First-principles data

At the optB86b-vdW level, the (101) face of reidite (ZrSiO4) (12.9 Å thick film) shows an electron affinity (EA) of 2.50 eV.
At the rVV10 level, a 2D sheet of alpha-GeSe (2-layer stack) shows an electron affinity (EA) of 3.73 eV. As measured, GeSe (Pnma) has an electron affinity of 4.27 eV (ionisation energy less the band gap).